Calculated properties

crystal  space group  case  theory  remark  calculated bandgap [eV]  lab value
TaZrLaSrO₄N₂  Pc  -  HSE  -  2.6  -
Ti₂TeO₆  Pbcn  -  HSE  -  3.5  -
TcP  F4̄3m  -  HSE06+D3  -  0.4  -
Al₄GeO₈  P4₂/nnm  -  HSE  -  5.8  -
ordered Hf₀.₇₅Ti₀.₂₅O₂  P1̄  -  HSE  -  4.6  -
NaCl-type americium monoxide  -  -  r²SCAN  -  0.0  -
LiPtH  P-6m2  -  r2SCAN+rVV10  -  0.0  -
TaBiCa₂O₆  P2₁  -  HSE  -  4.7  -
Tl3MoNF5  P1  -  r2SCAN+U  -  2.7  -
CsNaLi2Lu2O5  Cmcm  -  HSE  -  5.3  -
KTmO2  R-3m  -  HSE  4f levels left out  5.7  -
Be₄CdTe₅  P4̄m2  -  HSE  -  2.2  -
LiBeTaO4  Pnma  -  HSE  -  4.8  -
NaW(O2)F5  Fmm2  -  r2SCAN+U+rVV10  -  3.0  -
monoclinic AlNbO4  C2/m  -  HSE  -  5.1  -
Na2TiSe3  C2/m  -  HSE  -  1.5  -
sodium bismuth sulfide (NaBiS₂)  R3̄m  -  HSE  -  2.1  NaBiS2 (alloy, Fm-3m): band gap = 1.4 eV (nanostructure, optical absorption)
TiO2-II  Pbcn  -  HSE  -  4.2  TiO2 (Pbcn): band gap = 3.18 eV (powder, nanostructure, valence-loss EELS and UV-VIS diffuse reflectance)
ordered Hg₀.₅Cd₀.₅Te  P3m1  -  HSE  -  0.6  -
SnMgAg₂Se₄  Pc  -  r²SCAN  -  0.9  -
Ta₃As₂  I4/mmm  -  r2SCAN+rVV10  -  0.0  -
In₂Hg₂Se₅  C2  -  r2SCAN+rVV10  -  0.7  -
OF₉P  P6₃  -  r2SCAN+rVV10  -  1.0  -
Mg₄GeSe₅  I4/m  -  HSE  -  1.6  -
yttrium sulfide fluoride (YSF)  P6̄m2  -  DD-RSH-CAM with spin-orbit coupling  -  3.3  -
NiBeO₂  Fdd2  -  r2SCAN+U  -  2.8  -
B₆O₇N₅H₁₁  P1̄  -  HSE06+D3  -  6.3  -
TlLaIn4I4Br4  I-4  -  r²SCAN  -  2.5  -
RuFe₂Te₆  P3̄1m  -  HSE  -  0.6  -
GaCuSi₂As₄  I4̄2m  start: HSE06  GW (G₀W₀@HSE06)  -  0.7  -
HfPb₂GeO₆  R3m  -  HSE  -  3.9  -
In₈Ba₈O₁₉  Cm  -  HSE  -  2.5  -